Calculated properties

| compound | space group | system | functional | remark | result | expt. |
|---|---|---|---|---|---|---|
| Al₃B₅N₈ | C2 | +3% biaxial strain in the (100) plane | rev-vdW-DF2 | - | unit-cell edge length a 10.94 Å; length of lattice vector b 4.802 Å; cell length c 5.637 Å; crystallographic density Dx 2.852 g cm⁻³; ⟨dNN⟩ 1.567 Å; minimum distance from B to its nearest neighbors 1.467 Å | - |
| HfO2 | P42/nmc | - | GW (G₀W₀@PBE) | - | calculated direct gap Eg,dir 6.212 eV | HfO2 (phase not stated): smallest direct gap = 5.9 eV |
| GaVS₂Se₂ | P6̄m2 | - | optB88-vdW | - | net spin moment 0.22 μB/atom | - |
| HfSn₃O₈ | C2/m | - | PET-OMat-S+D3(BJ) (machine-learned potential) | - | cell volume per atom 12.5 Å^3/atom | - |
| AlB7N8 | Cmm2 | - | HSE06@PBE | - | calculated band gap 5.34 eV | - |
| lithium bromide (LiBr) | P6₃/mmc | - | RPBE+D3 | - | static dielectric constant κ 17.4 | LiBr (Fm-3m): static permittivity = 13.2 (table mostly at 300 K) |
| niobium(V) oxide (Nb₂O₅) | P2/m | - | GGA-PBEsol | - | cell volume per atom 13.7 Å^3/atom | Nb2O5 (C2/c): volume = 11.91 Å³/atom (diffraction) |
| W₃Mo₂C₅ | Cm | - | SevenNet-0 (machine-learned potential) | - | minimum optical phonon frequency ω_min at the Γ point (imaginary modes negative) 84.94 cm-1 | - |
| Cs₂PbF₆ | Fm3̄m | - | GGA-PBE | - | cell volume per atom 23.7 Å^3/atom | - |
| zirconium dioxide (ZrO₂) | C2/m | - | SevenNet-l3i5 (machine-learned potential) | - | cell volume per atom 15.4 Å^3/atom | ZrO2 (P21/c): volume = 11.74 Å³/atom (diffraction) |
| Sr2ZrSnO6 | Fm-3m | - | GGA-PBEsol | - | total energy with respect to the P4/mbm structure 21.22 meV per atom | - |
| RuNiAl₂ | P4/mmm | -1% uniaxial strain along [100] | revPBE | - | electronic density of states near the Fermi level (within about 0.2 eV) 0.347 states/eV per atom; mean magnitude of the group velocity on the Fermi surface 5.335 10⁵ m/s | - |
| BiSbSe₃ | R3m | - | r2SCAN+D3(BJ) | - | formation energy from the elements -0.35 eV atom⁻¹ | - |
| SrC₂N₂S₂ | C2/c | - | GGA-PBEsol | doubtful | CBM effective mass 1.59 m_0 | - |
| HgZnSiS₄ | I4̄ | on the lattice of HgZnSiSe4 | PET-OMAD-S (machine-learned potential) | - | C44 26.59 GPa | - |
| wurtzite indium(III) nitride | - | +3% biaxial strain in the (0001) plane | GFN1-xTB (tight binding) | - | cell volume per atom 18.0 Å^3/atom | unstrained InN (P63mc): volume = 15.39 Å³/atom (diffraction) |
| BaCuRuAs₂ | I4̄m2 | - | GGA-PBEsol | - | cell volume per atom 20.5 Å^3/atom | - |
| tetragonal perovskite BTO | - | +1% biaxial strain in the (001) plane | GGA-PBE | without LO-TO splitting | highest-frequency Γ mode without LO–TO splitting 552 cm-1 | unstrained BaTiO3 (tetragonal perovskite, P4mm): highest zone-centre phonon = 520 cm⁻¹ (powder, 300 K, Raman spectroscopy) |
| ZrPtS₄ | C2/m | +0.8% uniaxial strain along [001] | PET-OMAD-S+D3(BJ) (machine-learned potential) | without LO-TO splitting | highest-frequency Γ mode without LO–TO splitting 354 cm-1 | - |
| EuGe2 | P6/mmm | - | GGA-PBEsol | doubtful | electronic density of states near the Fermi level (within about 0.2 eV) 0.376 states/eV per atom; spin polarization around the Fermi energy 18.45 % | - |
| Al₄PAs₂Sb | Amm2 | - | vdW-DF-cx | doubtful: it includes the strain energy of another functional's geometry | formation energy from the elements -0.39 eV atom⁻¹ | - |
| fcc cobalt | - | - | GGA-PBEsol | - | C12 196.2 GPa; C44 163.2 GPa; highest spin moment of any atom 1.630 μ_B; Voigt-Reuss-Hill Poisson ratio ν_VRH 0.295; isotropic aggregate VP 6.470 km s⁻¹; S-wave velocity of the polycrystalline material 3.489 km s⁻¹ | C12 = 160 GPa (298 K), C44 = 92 GPa (298 K), Poisson's ratio = 0.337 (β (fcc), 298 K); Co (P63/mmc): longitudinal speed of sound = 5.73 km/s (polycrystal); Co (cubic close-packed (fcc), nanocrystalline, Fm-3m): ordered moment = 1.8 μB (film, 21.6 nm, for Co, 300 K, SQUID magnetometry); Co (hcp, P63/mmc): transverse speed of sound = 3037 m/s (polycrystal) |
| GdCuPb | P6₃/mmc | - | GGA-PBEsol | - | net spin moment 2.36 μB/atom | - |
| Ge₂SSe | Pmn2₁ | -1.2% biaxial strain in the (010) plane | LDA | - | cell volume per atom 19.8 Å^3/atom | - |